Relaxed structures from a DFT study of interstitial Mn in PbZrO3 (Pbam)

They can include metastable forms and reference structures, such as a clean host or a free molecule. Learned potentials proposed many of the starting structures, and made any amorphous part.

A periodic cell (MnO48Pb16Zr16, charge -1, atomic moments summing to 3.8 μB), relaxed in r2SCAN with forces of up to 0.21 eV/Å left:
81
Lattice="-5.9157 0 8.2202 5.9157 0 8.2202 0 11.8259 0" pbc="T T T"
O -0.194 8.967 1.801
Zr -1.424 7.354 2.05
Zr 1.483 10.326 2.087
O 0.011 5.89 2.153
O 0.187 2.775 2.289
O -0.094 11.754 2.433
Pb -1.78 4.333 3.994
Pb 1.282 1.602 4.075
O -1.688 1.765 4.125
O 1.739 4.099 4.081
Pb 1.81 7.347 4.081
O -1.617 7.744 4.08
O 1.315 9.974 4.144
Pb -1.179 10.374 4.199
O -2.938 5.918 5.75
O 2.928 5.951 5.828
O -0.049 11.793 5.794
O 0.001 5.881 6.002
Zr 4.4 1.437 6.129
Zr -1.422 7.319 6.107
O -2.967 11.79 6.057
O 2.89 0.05 6.199
Zr -1.525 1.467 6.155
O 0.207 2.771 6.219
Zr 1.431 4.426 6.154
Zr -4.444 4.476 6.237
Zr 1.536 10.362 6.154
O 3.185 3.15 6.326
O -3.15 8.707 6.27
O -0.148 8.956 6.356
O -2.772 3.12 6.519
O 2.823 8.79 6.495
Mn -3.145 0.098 8.22
O -1.185 1.166 8.218
Pb 1.229 1.393 8.213
O 4.67 1.559 8.219
Pb -4.822 2.173 8.221
Pb 4.197 4.269 8.215
Pb -1.659 4.426 8.218
O 1.686 4.648 8.217
O -3.837 5.185 8.218
O 4.16 7.042 8.217
O -1.675 7.27 8.216
Pb 1.799 7.404 8.224
Pb -4.175 7.532 8.22
Pb -1.141 9.924 8.222
Pb 4.675 10.199 8.226
O -4.637 10.463 8.218
O 1.112 10.674 8.216
O -2.763 3.126 9.921
O 2.838 8.806 9.928
O 3.199 3.166 10.11
O -0.131 8.94 10.069
O 2.88 0.06 10.232
O 0.218 2.761 10.215
Zr -4.447 4.476 10.199
O -3.139 8.716 10.161
Zr 4.398 1.435 10.309
Zr -1.523 1.464 10.28
Zr 1.43 4.429 10.28
Zr -1.425 7.32 10.33
Zr 1.535 10.362 10.282
O -0.019 5.862 10.427
O -2.978 11.801 10.384
O 2.911 5.965 10.602
O -0.057 11.783 10.638
O -2.948 5.924 10.684
O -1.677 1.758 12.311
O 1.318 9.975 12.29
Pb -1.178 10.379 12.254
Pb 1.272 1.609 12.358
O 1.739 4.099 12.352
Pb -1.78 4.333 12.429
Pb 1.807 7.348 12.375
O -1.613 7.743 12.356
O -0.085 11.76 14.002
O 0.177 2.788 14.151
O 0.028 5.908 14.28
Zr -1.421 7.354 14.389
Zr 1.484 10.326 14.352
O -0.203 8.977 14.631

A periodic cell (MnO96Pb32Zr32, charge -1, atomic moments summing to 3.8 μB), relaxed in r2SCAN:
161
Lattice="0 11.8259 -8.2202 0 -11.8259 -8.2202 -11.8314 0 -8.2202" pbc="T T T"
O -8.9 0.036 -22.555
O -10.179 4.087 -20.564
O -10.462 -1.799 -20.55
Pb -10.643 1.489 -20.526
O -6.001 -0.052 -18.848
O -11.793 5.936 -18.691
O -8.962 0.093 -18.59
Zr -10.387 -7.365 -18.504
Zr -10.297 -1.462 -18.499
Zr -7.446 1.455 -18.521
Zr -10.408 4.443 -18.491
O -8.621 3.194 -18.364
O -11.612 2.798 -18.308
O -11.629 -9.002 -18.249
O -9.001 -3.011 -18.182
O -6.102 -2.854 -18.205
Pb -10.575 -10.307 -16.446
Pb -7.654 -7.433 -16.444
O -10.039 -7.011 -16.444
O -7.684 -4.789 -16.444
Pb -10.06 -4.392 -16.44
Pb -7.113 -1.616 -16.436
O -4.582 -1.359 -16.443
O -10.693 -1.067 -16.444
Mn -3.134 0.128 -16.446
O -1.244 1.127 -16.444
Pb -10.596 1.492 -16.442
O -7.149 1.542 -16.443
Pb -4.823 2.211 -16.443
Pb -7.605 4.346 -16.444
O -10.101 4.724 -16.444
O -7.696 7.052 -16.444
Pb -10.052 7.438 -16.443
O -8.692 -8.718 -14.699
O -8.991 -3.001 -14.713
O -6.095 -2.86 -14.685
O -2.749 3.159 -14.674
O -11.626 -9.004 -14.639
O -11.607 2.793 -14.578
O -9.041 8.756 -14.648
O -3.159 -3.106 -14.521
O -8.619 3.196 -14.526
Zr -4.448 4.511 -14.463
Zr -7.442 -10.342 -14.394
Zr -10.388 -7.364 -14.384
Zr -4.484 -7.349 -14.374
Zr -7.344 -4.466 -14.369
Zr -10.297 -1.463 -14.386
Zr -4.411 -1.463 -14.352
Zr -7.446 1.455 -14.364
Zr -1.512 1.508 -14.384
Zr -10.407 4.445 -14.396
Zr -7.328 7.404 -14.392
Zr -10.278 10.376 -14.371
O -8.968 0.1 -14.299
O -5.926 5.905 -14.298
O -5.893 -5.893 -14.233
O -2.963 0.013 -14.207
O -5.726 2.811 -14.176
O -11.8 5.929 -14.201
O -2.912 -5.926 -14.058
O -8.915 -5.853 -14.024
O -6.006 -0.058 -14.045
O -0.013 0 -14.006
O -2.935 5.95 -13.971
O -8.894 5.956 -14.009
Pb -7.694 4.359 -12.46
O -7.443 -10.051 -12.365
Pb -10.643 1.49 -12.368
Pb -4.712 1.644 -12.382
Pb -1.784 4.474 -12.368
Pb -10.029 7.346 -12.376
O -4.658 9.974 -12.356
Pb -7.081 10.392 -12.378
Pb -4.714 -10.186 -12.283
O -4.188 -7.701 -12.326
Pb -1.786 -7.353 -12.305
Pb -10.031 -4.482 -12.281
Pb -4.096 -4.381 -12.331
O -7.529 -4.059 -12.327
O -1.594 -4.064 -12.334
O -10.463 -1.799 -12.337
O -4.659 -1.849 -12.311
Pb -7.08 -1.435 -12.283
Pb -1.166 -1.425 -12.345
O -7.445 1.773 -12.301
O -1.385 1.862 -12.325
O -10.18 4.085 -12.324
O -4.188 4.123 -12.341
Pb -4.097 7.446 -12.33
O -7.533 7.767 -12.34
Pb -7.694 -7.475 -12.207
O -8.891 -5.871 -10.657
O -2.933 -5.877 -10.697
O -0.026 0.003 -10.689
O -5.964 -0.022 -10.628
O -2.907 5.896 -10.61
O -8.909 5.967 -10.647
O -5.728 -9.012 -10.49
O -5.922 -5.916 -10.369
O -0.014 -5.915 -10.403
O -2.95 0.009 -10.393
O -5.886 5.939 -10.438
Zr -1.514 -10.317 -10.283
Zr -7.328 -4.423 -10.275
Zr -1.407 -4.412 -10.283
Zr -10.279 -1.449 -10.296
Zr -4.39 -1.426 -10.283
O -8.9 0.034 -10.33
Zr -7.443 1.484 -10.273
Zr -1.532 1.481 -10.284
Zr -4.483 4.477 -10.292
Zr -7.342 7.36 -10.295
Zr -1.416 7.355 -10.307
Zr -4.413 10.362 -10.313
Zr -4.448 -7.315 -10.205
O -3.145 -3.067 -10.114
O -5.704 2.819 -10.142
O -3.164 8.715 -10.148
O -0.144 8.983 -10.068
O -2.752 -8.669 -9.991
O -9.047 -3.074 -10.023
O -6.106 -2.808 -10.016
O -0.168 -2.786 -10.044
O -8.697 3.103 -9.966
O -2.773 3.09 -9.978
Pb -1.631 -7.315 -8.223
O -3.872 -6.63 -8.224
O -1.728 -4.642 -8.224
Pb -4.183 -4.29 -8.223
Pb -7.13 -1.491 -8.222
Pb -1.217 -1.512 -8.222
O -10.661 -1.172 -8.223
O -4.723 -1.105 -8.223
O -7.04 1.196 -8.223
O -1.137 1.153 -8.223
Pb -4.676 1.55 -8.223
Pb -1.794 4.379 -8.224
O -4.164 4.767 -8.223
O -1.73 7.223 -8.224
Pb -4.182 7.554 -8.22
Pb -1.081 10.026 -8.222
O -2.767 3.095 -6.466
O -6.101 -2.811 -6.431
O -0.159 -2.793 -6.407
O -0.138 8.979 -6.381
O -3.138 -3.063 -6.337
O -5.701 2.817 -6.308
Zr -1.408 -4.41 -6.164
Zr -4.389 -1.427 -6.162
Zr -1.532 1.48 -6.163
O -2.954 0.012 -6.052
Zr -1.416 7.356 -6.139
O -0.021 -5.921 -6.044
O -5.966 -0.024 -5.818
O -0.03 -0.001 -5.76
O -1.595 -4.065 -4.113
Pb -1.168 -1.423 -4.093
O -1.384 1.862 -4.123
O -0.013 0.002 -2.439
O -2.962 0.01 -2.244

A periodic cell (MnO48Pb16Zr16, charge -1, atomic moments summing to 3.7 μB), relaxed in r2SCAN with forces of up to 0.17 eV/Å left:
81
Lattice="-5.9157 0 8.2202 5.9157 0 8.2202 0 11.8259 0" pbc="T T T"
O 0.108 2.801 1.743
O -0.146 8.962 1.832
Zr 1.452 4.412 2.059
O -0.166 5.781 2.097
Zr -1.447 7.372 2.063
O 0.009 11.811 2.457
Pb -1.637 4.41 3.905
Pb 1.18 1.466 4.05
O -1.272 1.825 4.116
O 1.204 4.15 4.1
O -1.577 7.679 4.099
O 1.322 9.952 4.121
Pb -1.126 10.337 4.103
Pb 1.839 7.343 4.168
O 0.079 0.047 5.78
O 2.949 5.908 5.826
O -2.827 5.755 5.861
O -2.912 11.726 5.975
O 3.063 11.698 5.982
Zr -1.547 1.408 6.148
Zr 1.485 4.409 6.114
Zr -1.418 7.422 6.149
Zr 4.428 1.376 6.195
O 3.059 2.959 6.22
O 0.025 5.933 6.181
Zr -4.397 10.316 6.171
Zr 1.551 10.339 6.175
O -2.882 2.96 6.345
O -3.228 8.618 6.275
O 2.74 8.67 6.383
O -0.214 9.046 6.377
O 0.054 2.909 6.511
Pb -1.602 4.497 7.573
O -1.202 1.066 8.218
O 4.679 1.056 8.228
Pb 1.16 1.547 8.201
O 1.821 4.669 8.197
O -4.318 4.752 8.188
O 4.17 6.978 8.191
O -1.797 7.143 8.182
Pb -4.217 7.297 8.224
Pb 1.732 7.349 8.238
O -4.707 10.647 8.218
O 1.192 10.693 8.212
Pb -4.603 1.537 8.285
Pb 4.303 4.473 8.313
Pb -1.203 10.27 8.296
Pb 4.676 10.285 8.296
O 2.851 8.759 9.934
O 0.14 2.803 9.974
O -0.113 8.95 9.985
O -2.914 2.957 10.051
O -3.021 8.852 10.068
O 3.118 3.057 10.19
O -0.043 5.87 10.241
Zr 4.378 1.439 10.269
Zr -1.509 1.458 10.299
Zr 1.444 4.421 10.263
Zr -1.464 7.389 10.258
Zr -4.349 10.332 10.281
Zr 1.548 10.314 10.283
Mn -1.612 4.505 10.367
O -3.113 6.041 10.474
O -2.956 11.821 10.511
O 2.978 11.774 10.455
O 2.921 5.911 10.566
O -0.001 11.773 10.641
O 1.419 4.15 12.329
O -1.607 7.655 12.335
O 1.33 9.906 12.318
Pb -1.182 10.364 12.324
Pb 1.203 1.443 12.388
O -1.212 1.812 12.354
Pb 1.751 7.351 12.478
Pb -1.348 4.336 13.004
O 0.031 11.759 13.929
O 0.404 6.384 14.318
Zr 1.334 4.417 14.395
Zr -1.383 7.418 14.403
O -0.285 9.105 14.628
O 0.331 2.553 14.69

A periodic cell (MnO48Pb16Zr16, charge -1, atomic moments summing to 3.8 μB), relaxed in r2SCAN with forces of up to 0.20 eV/Å left:
81
Lattice="-5.9157 0 8.2202 5.9157 0 8.2202 0 11.8259 0" pbc="T T T"
O 0.109 2.854 1.722
O -0.102 8.97 1.756
O 0.049 5.904 1.994
Zr -1.424 7.356 2.03
O 0.032 0.018 2.403
Pb 1.222 1.415 4.1
O -1.301 1.897 4.081
O 1.603 4.17 4.104
O -1.403 7.626 4.098
O 1.238 9.973 4.115
Pb -1.174 10.332 4.119
Pb -1.715 4.409 4.22
Pb 1.383 7.441 4.788
O -0.003 0.03 5.686
O 3.007 5.869 5.811
O 2.871 0.1 5.933
O -3.08 6.058 5.898
O -2.968 0.051 5.964
O -0.419 5.386 6.096
Zr -1.297 7.363 6.147
Zr -4.35 10.382 6.129
Zr -1.498 1.47 6.152
Zr 4.376 1.459 6.162
O -2.675 3.164 6.236
Zr 1.399 4.386 6.171
O 2.874 8.831 6.184
Zr 1.507 10.417 6.175
O -3.005 8.832 6.334
O 0.309 2.687 6.389
O 3.166 3.102 6.38
O -0.282 9.205 6.446
Pb -4.278 7.295 7.554
O -1.185 1.147 8.203
O 4.73 1.092 8.196
Pb 4.203 4.439 8.239
Pb -1.671 4.525 8.195
O -4.095 4.609 8.168
O 1.756 4.828 8.18
O -1.557 7.043 8.176
O 4.099 7.136 8.186
Pb 4.784 10.249 8.206
O -4.691 10.724 8.209
O 1.29 10.735 8.21
Pb -4.699 1.531 8.277
Pb 1.245 1.504 8.273
Pb 1.639 7.324 8.291
Pb -1.321 10.232 8.266
O 3.076 3.025 9.924
O -0.099 9.002 9.948
O 0.145 2.856 10.039
O -2.97 8.834 9.994
O -2.908 2.906 10.094
Zr -4.439 4.4 10.235
O 2.813 8.73 10.194
Zr -1.537 1.466 10.269
Zr 4.388 1.473 10.27
Zr 1.464 4.423 10.269
O 0.192 6.026 10.306
Mn -4.306 7.293 10.34
Zr -1.429 7.384 10.271
Zr -4.371 10.333 10.285
Zr 1.555 10.36 10.252
O -2.787 5.757 10.443
O 3.02 5.872 10.547
O -2.909 11.771 10.516
O 2.987 11.817 10.458
O 0.035 11.822 10.658
Pb 1.659 7.388 12.113
Pb 1.134 1.451 12.33
O -1.294 1.843 12.33
O 1.603 4.124 12.307
O -1.178 7.642 12.306
O 1.289 9.959 12.324
Pb -1.163 10.338 12.252
Pb -1.834 4.463 12.356
O -0.046 11.754 13.986
Zr -1.456 7.385 14.328
Zr 1.444 4.375 14.354
O 0.01 5.88 14.401
O 0.219 2.761 14.59
O -0.035 8.889 14.715

A periodic cell (MnO48Pb16Zr16, charge -3), relaxed in r2SCAN with forces of up to 0.18 eV/Å left:
81
Lattice="-5.9157 0 8.2202 5.9157 0 8.2202 0 11.8259 0" pbc="T T T"
O -0.112 8.905 1.738
O 0.188 2.759 2.005
Zr 1.428 4.47 2.104
O -0.142 5.809 2.107
Zr -1.448 7.404 2.071
O -0.041 11.724 2.387
O -1.359 1.691 4.022
Pb 1.151 1.701 4.031
Pb -1.925 4.311 3.983
O -1.658 7.732 4.107
O 1.359 9.921 4.109
Pb -1.26 10.527 4.149
O 1.502 4.177 4.194
Pb 1.761 7.316 4.272
O 2.936 5.917 5.779
O -0.043 11.765 5.827
O -3.011 5.926 5.866
O -2.924 11.741 5.879
O 3.02 11.735 5.965
Zr -1.529 1.497 6.144
O -2.945 2.985 6.076
Zr -1.451 7.433 6.129
Zr -4.373 10.382 6.119
Zr 1.52 10.385 6.127
Zr 4.415 1.431 6.227
O 0.016 2.856 6.168
O 0.002 5.98 6.169
O 3.106 3.07 6.33
O 2.742 8.685 6.327
Zr 1.355 4.415 6.416
O -0.186 9.001 6.387
O -3.123 8.755 6.456
O 5.05 1.162 8.217
O -1.53 1.251 8.215
Pb 1.952 1.575 8.226
Pb -4.524 1.815 8.219
Mn -0.166 2.714 8.213
O -4.485 4.348 8.219
Pb 4.407 4.67 8.22
Pb -1.573 4.769 8.234
O 2.141 5.167 8.219
O 4.179 7.102 8.218
O -1.712 7.182 8.216
Pb 1.677 7.527 8.22
Pb -4.205 7.605 8.218
Pb -1.15 10.313 8.222
Pb 4.843 10.297 8.219
O -4.658 10.615 8.217
O 1.246 10.56 8.217
Zr 1.356 4.42 10.024
O -3.116 8.762 9.971
O -0.181 8.995 10.047
O 3.113 3.08 10.101
O 2.749 8.694 10.106
Zr 4.413 1.43 10.206
Zr -1.528 1.5 10.287
O 0.028 2.848 10.267
O -0.021 5.962 10.26
Zr -1.458 7.437 10.312
Zr -4.373 10.383 10.317
Zr 1.522 10.383 10.308
O -2.942 2.99 10.365
O -2.926 11.746 10.549
O 3.023 11.732 10.484
O -3.022 5.933 10.568
O -0.046 11.761 10.601
O 2.924 5.924 10.66
O 1.505 4.175 12.241
Pb 1.769 7.318 12.189
O -1.655 7.733 12.331
O 1.349 9.92 12.325
Pb -1.254 10.53 12.286
O -1.355 1.681 12.41
Pb 1.151 1.7 12.404
Pb -1.93 4.31 12.454
O -0.042 11.721 14.052
Zr 1.432 4.467 14.334
O -0.125 5.822 14.325
O 0.184 2.763 14.429
Zr -1.443 7.402 14.367
O -0.115 8.908 14.7

A periodic cell (MnO48Pb16Zr16, charge -2, atomic moments summing to 1.3 μB), relaxed in r2SCAN with forces of up to 0.15 eV/Å left:
81
Lattice="-5.9157 0 8.2202 5.9157 0 8.2202 0 11.8259 0" pbc="T T T"
O -0.017 3.014 1.646
Zr 1.393 4.498 2.02
Zr -1.426 7.412 2.048
O -0.149 9.004 2.018
Zr -1.461 1.477 2.102
O -0.004 5.952 2.158
O 0.043 0.049 2.361
Pb 1.64 1.532 3.643
O -1.663 1.84 4.086
O 1.665 4.182 4.055
Pb -1.796 4.475 4.094
O -1.679 7.784 4.11
O 1.425 10.138 4.117
Pb -1.096 10.306 4.113
Pb 1.746 7.549 4.312
O -2.845 5.838 5.815
O 3.062 5.873 5.758
O 0.073 0.192 5.877
O 0.168 6.197 5.942
Zr 4.143 1.338 6.133
Zr -1.525 1.541 6.127
Mn 1.298 1.725 6.146
Zr 1.64 10.644 6.147
O 3.629 11.143 6.101
O -2.816 11.696 6.126
Zr 1.404 4.521 6.151
Zr -1.411 7.46 6.16
Zr -4.358 10.403 6.165
O -0.158 3.167 6.267
O 2.636 8.617 6.292
O -0.254 9.179 6.256
O 2.841 2.973 6.406
O -3.209 8.675 6.372
O -3.049 2.954 6.536
Pb -4.807 1.557 7.961
O 4.59 1.103 8.189
O -1.203 1.184 8.201
Pb 4.181 4.311 8.24
Pb -1.814 4.363 8.178
O -4.193 4.881 8.188
O 1.682 4.882 8.201
O -1.735 7.127 8.192
O 4.162 7.165 8.212
Pb -4.172 7.463 8.21
Pb 1.688 7.551 8.165
Pb -1.198 10.42 8.156
Pb 4.646 10.37 8.181
O -4.753 10.575 8.214
O 1.27 10.57 8.217
Pb 1.547 1.322 8.682
O -2.836 3.068 9.937
O 3.053 3.052 9.912
O -3.122 8.74 10.001
O -0.156 9.016 10.042
O 2.76 8.696 10.078
Zr -1.493 1.49 10.189
O 0.039 2.996 10.177
Zr 1.4 4.505 10.246
Zr -4.361 10.344 10.24
Zr -1.429 7.42 10.256
Zr 1.542 10.312 10.313
O -2.848 11.73 10.304
O 3.04 11.75 10.347
O -2.871 5.863 10.539
O 0.051 6.013 10.493
O 0.091 0.07 10.567
O 3.015 5.878 10.651
Pb -1.806 4.537 12.229
O -1.433 1.706 12.321
O 1.664 4.123 12.33
O -1.641 7.786 12.311
O 1.388 10.028 12.344
Pb 1.089 1.527 12.35
Pb 1.789 7.394 12.368
Pb -1.186 10.265 12.36
O 0.212 0.202 14.125
O 0.095 6.057 14.193
Zr 1.369 4.456 14.361
Zr -1.428 7.414 14.391
O -0.238 9.084 14.499
O -0.079 3.013 14.646

A periodic cell (MnO96Pb32Zr32, atomic moments summing to 2.9 μB), relaxed in r2SCAN:
161
Lattice="0 11.8259 -8.2202 0 -11.8259 -8.2202 -11.8314 0 -8.2202" pbc="T T T"
O -8.88 0.014 -22.441
O -11.825 0.016 -22.204
O -10.493 -1.851 -20.55
Pb -10.655 1.454 -20.549
O -10.196 4.083 -20.55
O -11.83 0.013 -18.894
O -5.936 -0.003 -18.887
O -8.883 0.016 -18.66
Zr -10.406 -7.335 -18.472
Zr -10.305 -1.455 -18.506
Zr -7.454 1.472 -18.497
Zr -10.414 4.448 -18.501
O -5.725 2.816 -18.25
O -9.07 -3.081 -18.233
O -6.123 -2.808 -18.244
O -11.623 2.813 -18.25
O -8.674 3.109 -18.249
Pb -10.609 -10.302 -16.468
O -10.677 -1.083 -16.473
Pb -7.648 -7.452 -16.445
O -10.054 -7.057 -16.438
O -7.695 -4.782 -16.441
Pb -10.099 -4.37 -16.446
Pb -7.131 -1.519 -16.414
O -4.746 -1.136 -16.45
O -7.098 1.127 -16.444
Pb -10.609 1.525 -16.412
Pb -4.696 1.522 -16.443
Pb -7.648 4.374 -16.435
O -10.055 4.769 -16.442
O -7.695 7.044 -16.439
Pb -10.098 7.456 -16.435
O -3.133 -3.094 -14.689
O -5.732 2.838 -14.677
O -11.623 -9.013 -14.63
O -8.674 -8.717 -14.63
O -9.058 -3.08 -14.645
O -6.072 -2.843 -14.604
O -11.65 2.833 -14.556
O -8.673 3.103 -14.598
O -2.767 3.114 -14.62
O -9.069 8.744 -14.647
Zr -7.452 -10.354 -14.382
Zr -10.413 -7.379 -14.379
Zr -4.501 -7.382 -14.391
Zr -7.347 -4.466 -14.407
Zr -10.355 -1.491 -14.419
Zr -4.329 -1.442 -14.398
Zr -7.408 1.488 -14.377
Zr -1.512 1.501 -14.38
Zr -10.404 4.491 -14.407
Zr -4.497 4.455 -14.379
Zr -7.345 7.389 -14.381
Zr -10.303 10.372 -14.374
O -8.89 0.026 -14.302
O -2.904 0.004 -14.326
O -5.94 -5.934 -14.239
O -5.93 5.915 -14.226
O -8.893 -5.903 -14.012
O -2.975 -5.896 -13.981
O -5.859 0.017 -14.025
O -8.887 5.939 -14.03
O -2.971 5.921 -13.998
Pb -4.75 -10.36 -12.327
O -7.251 -9.97 -12.33
O -4.285 -7.754 -12.33
Pb -7.713 -7.384 -12.328
Pb -1.838 -7.362 -12.326
Pb -10.021 -4.463 -12.333
Pb -4.094 -4.429 -12.336
O -7.593 -4.129 -12.33
O -1.654 -4.055 -12.33
O -10.467 -1.764 -12.33
Pb -6.854 -1.746 -12.33
O -4.228 -1.744 -12.329
Pb -1.203 -1.452 -12.336
Mn -9.032 -0.177 -12.329
Pb -4.731 1.425 -12.324
Pb -10.892 1.805 -12.33
O -7.162 1.889 -12.33
O -1.339 1.856 -12.33
O -4.309 4.071 -12.33
O -10.186 4.167 -12.33
Pb -7.71 4.462 -12.328
Pb -1.808 4.458 -12.328
Pb -10.042 7.397 -12.331
Pb -4.117 7.388 -12.33
O -7.567 7.756 -12.33
O -4.598 9.984 -12.33
Pb -7.099 10.386 -12.331
O -2.978 -5.894 -10.678
O -2.974 5.921 -10.662
O -8.895 -5.901 -10.647
O -5.863 0.015 -10.635
O -8.889 5.94 -10.63
O -5.946 -5.938 -10.418
O -0.011 -5.898 -10.412
O -8.896 0.029 -10.356
O -5.933 5.913 -10.435
O -0.019 5.899 -10.434
Zr -4.502 -7.38 -10.269
Zr -7.348 -4.466 -10.253
Zr -1.432 -4.431 -10.264
Zr -4.329 -1.444 -10.261
O -2.916 0.014 -10.333
Zr -7.41 1.487 -10.283
Zr -1.513 1.5 -10.279
Zr -4.498 4.456 -10.28
Zr -7.346 7.39 -10.279
Zr -1.429 7.383 -10.284
Zr -4.405 10.348 -10.278
Zr -1.583 -10.364 -10.247
Zr -10.357 -1.492 -10.241
O -6.071 -2.844 -10.056
O -11.65 2.832 -10.103
O -8.673 3.105 -10.062
O -2.78 -8.71 -10.011
O -9.057 -3.078 -10.013
O -3.129 -3.089 -9.964
O -0.195 -2.813 -10.026
O -5.73 2.835 -9.988
O -2.766 3.117 -10.041
O -3.153 8.734 -10.031
O -0.182 8.975 -9.972
O -1.166 -10.651 -8.219
Pb -1.748 -7.42 -8.211
O -4.137 -7.031 -8.22
O -1.791 -4.805 -8.215
Pb -4.185 -4.38 -8.208
Pb -7.131 -1.52 -8.245
Pb -1.234 -1.507 -8.234
O -10.679 -1.083 -8.186
O -4.746 -1.134 -8.21
O -7.099 1.129 -8.217
O -1.167 1.176 -8.22
Pb -4.695 1.52 -8.218
Pb -1.747 4.405 -8.23
O -4.137 4.795 -8.22
O -1.792 7.024 -8.224
Pb -4.185 7.447 -8.23
Pb -1.235 10.321 -8.206
O -0.182 -2.85 -6.467
O -3.152 -3.092 -6.41
O -6.121 -2.808 -6.417
O -5.726 2.817 -6.41
O -2.781 3.114 -6.432
O -0.199 9.018 -6.408
Zr -1.428 -4.444 -6.156
Zr -4.404 -1.478 -6.162
Zr -1.583 1.463 -6.193
Zr -1.43 7.394 -6.176
O -0.014 -5.923 -6.005
O -3.002 0.011 -6.03
O -0.006 5.932 -6.029
O -5.933 -0.002 -5.774
O -0.08 -0.026 -5.823
O -1.635 -4.065 -4.11
Pb -1.199 -1.352 -4.112
O -1.495 1.79 -4.11
O -0.084 -0.028 -2.396
O -3.007 0.015 -2.187

A periodic cell (MnO48Pb16Zr16, atomic moments summing to 3 μB), relaxed in r2SCAN with forces of up to 0.13 eV/Å left:
81
Lattice="-5.9157 0 8.2202 5.9157 0 8.2202 0 11.8259 0" pbc="T T T"
O 0.21 2.791 1.794
O -0.131 8.976 1.765
Zr 1.44 4.442 2.038
Zr -1.385 7.353 2.039
O 0.017 5.884 2.117
O 0.018 11.8 2.355
Pb 1.204 1.495 3.958
Pb -1.146 10.309 3.979
O -1.266 1.818 4.057
O 1.597 4.056 4.072
O -1.527 7.734 4.074
O 1.314 9.971 4.057
Pb -1.765 4.418 4.177
Pb 1.813 7.385 4.197
O -2.94 5.905 5.775
O 2.999 5.88 5.775
O 0.023 11.802 5.758
O 0.03 5.9 5.917
O -2.94 11.799 5.952
O 2.993 11.824 5.953
Zr -1.485 1.389 6.089
Zr 1.46 4.397 6.11
Zr -1.406 7.394 6.113
Zr 1.544 10.407 6.09
Zr 4.396 1.465 6.154
O -2.768 3.027 6.186
O 2.821 8.758 6.173
Zr -4.341 10.327 6.152
O 0.191 2.793 6.391
O 3.15 3.062 6.44
O -3.093 8.732 6.447
O -0.129 8.995 6.4
Mn 0.032 5.901 8.112
O 4.767 1.125 8.197
O -1.216 1.155 8.198
Pb -4.699 1.507 8.198
Pb 1.226 1.55 8.207
Pb -1.79 3.912 8.203
Pb 4.168 4.412 8.206
O -4.136 4.638 8.193
O 1.679 4.746 8.204
O -1.625 7.04 8.208
O 4.186 7.136 8.193
Pb -4.117 7.393 8.214
Pb 1.843 7.889 8.205
Pb -1.167 10.244 8.209
Pb 4.769 10.286 8.199
O -4.702 10.685 8.196
O 1.27 10.655 8.195
O 3.148 3.073 9.949
O -3.083 8.73 9.946
O 0.178 2.809 10.007
O -0.113 8.973 9.998
Zr 4.395 1.47 10.241
O -2.784 3.014 10.215
O 2.851 8.781 10.235
Zr -4.343 10.325 10.242
Zr -1.49 1.386 10.312
Zr 1.449 4.411 10.287
Zr -1.397 7.381 10.289
Zr 1.551 10.405 10.31
O 2.987 0.01 10.434
O -2.942 11.793 10.442
O 0.03 5.897 10.547
O -2.934 5.897 10.607
O 2.986 5.896 10.616
O 0.016 11.795 10.613
Pb -1.754 4.431 12.216
Pb 1.806 7.366 12.209
O -1.262 1.804 12.339
O 1.636 4.046 12.317
O -1.569 7.743 12.317
O 1.312 9.986 12.338
Pb 1.205 1.497 12.449
Pb -1.145 10.314 12.427
O 0.022 11.801 14.046
O 0.026 5.892 14.239
Zr 1.445 4.447 14.361
Zr -1.387 7.347 14.361
O 0.221 2.787 14.582
O -0.15 8.988 14.609

A periodic cell (MnO48Pb16Zr16, charge +4, atomic moments summing to 2.9 μB), relaxed in r2SCAN:
81
Lattice="-5.9157 0 8.2202 5.9157 0 8.2202 0 11.8259 0" pbc="T T T"
O -0.157 8.994 1.65
O 0.187 2.831 1.883
Zr -1.443 7.385 2.04
Zr 1.427 4.514 2.112
Zr 1.391 10.282 2.112
O 0.007 5.964 2.255
O -0.024 11.821 2.444
Pb 1.168 1.48 3.992
Pb -1.806 4.429 4.041
O -1.34 1.871 4.085
O 1.601 4.077 4.137
Pb 1.739 7.382 4.115
O -1.623 7.807 4.078
O 1.304 9.996 4.138
Pb -1.217 10.363 4.255
O 0 0.066 5.765
O -2.988 5.949 5.838
O 2.912 5.973 5.806
O -0.023 5.917 5.981
Zr -1.44 1.578 6.104
Zr -1.459 7.335 6.087
O 2.905 0.058 6.16
Zr 4.358 1.452 6.183
Zr 1.403 4.47 6.181
Zr 1.521 10.409 6.175
O -2.972 0.019 6.336
O -0.231 9.058 6.317
O -2.762 3.131 6.359
O 3.133 3.116 6.4
O -3.159 8.761 6.351
O 2.852 8.861 6.514
O 0.133 2.857 6.559
Mn -2.956 0.003 8.22
O -1.481 1.136 8.219
O 4.782 1.289 8.221
Pb 1.346 1.549 8.238
Pb -4.819 1.975 8.23
Pb -1.782 4.324 8.221
Pb 4.148 4.413 8.227
O -4.283 4.533 8.218
O 1.783 4.817 8.219
O 4.119 7.019 8.219
O -1.616 7.416 8.22
Pb 1.755 7.416 8.214
Pb -4.186 7.549 8.215
Pb -1.156 9.827 8.207
Pb 4.446 10.228 8.201
O 1.058 10.624 8.217
O -4.43 10.709 8.218
O 0.106 2.881 9.871
O 3.088 3.072 10.011
O 2.812 8.821 9.952
O -2.962 0.007 10.104
O -2.789 3.111 10.066
O -3.182 8.742 10.098
O -0.257 9.081 10.122
O 2.929 0.026 10.293
Zr 4.354 1.451 10.262
Zr -1.445 1.584 10.341
Zr 1.409 4.465 10.262
Zr -1.454 7.332 10.348
Zr 1.518 10.405 10.258
O 0.024 5.96 10.457
O -2.969 5.939 10.603
O 2.941 5.941 10.632
O 0.019 0.086 10.661
Pb -1.221 10.362 12.157
O 1.603 4.069 12.304
Pb 1.749 7.385 12.275
O 1.294 9.997 12.297
O -1.336 1.866 12.359
O -1.618 7.818 12.358
Pb 1.17 1.475 12.464
Pb -1.807 4.425 12.45
O -0.041 11.804 14.008
O -0.038 5.921 14.185
Zr 1.42 4.516 14.331
Zr 1.393 10.279 14.322
Zr -1.449 7.387 14.392
O 0.21 2.81 14.555
O -0.132 8.971 14.805
